[r2SCAN+rVV10] Cs2Zn3SnTe6 (C2/c): density = 5.12 g/cm³, energy above competing phases = -4 meV/atom, cohesive energy = 2.81 eV/atom
[r2SCAN+D4] HfTiTe (P4/nmm): formation energy = -0.56 eV/atom
[r²SCAN] KBiO2 (C2/c): volume = 19.1 Å³/atom; vs lab value: volume = 18.92 Å³/atom (diffraction)
[r²SCAN] CaVO(AsO4) (P2_1): formation energy = -2.36 eV/atom
[r²SCAN] LaAg8In4 (I4/mcm): lowest optical vibration = 38 cm⁻¹, highest vibration at Γ, without the longitudinal shift = 190 cm⁻¹, frequency of La in step with its own copies = 50 cm⁻¹
[G0W0@r2SCAN] ZnSiAs2 (I2_12_12_1), start: r²SCAN, carriers: holes: hole mass by G0W0, in the lightest direction = 0.36 mₑ, hole mass by G0W0, in the heaviest direction = 0.48 mₑ, assured density-of-states mass of the holes by G0W0 = 0.38 mₑ, complexity factor of the holes by G0W0 = 0.9, assured complexity factor of the holes by G0W0 = 0.9
[Boltzmann equation in r2SCAN] alpha-AlF3 (R-3c), temperature: 300: mean lattice thermal conductivity at 300 K by the Boltzmann equation in r2SCAN = 20.70 W/(m K), lattice thermal conductivity in r2SCAN at 300 K in the worst direction = 18.2 W/(m K), ratio of the best direction's lattice thermal conductivity to the worst's at 300 K by the Boltzmann equation in r2SCAN = 1.41, mean width of the phonons, as a share of their frequency, at 300 K by the Boltzmann equation in r2SCAN = 1.03 %, share of the lattice thermal conductivity that is tunnelling between modes at 300 K by the Boltzmann equation in r2SCAN = 2.53 %; vs lab value: AlF3 (phase not stated): thermal conductivity = 0.31 W/(m K) (cross-plane, 0.194-0.544 um film on sapphire)
[HSE06] MgGa2SiAs4 (I-4): calculated band gap = 1.35 eV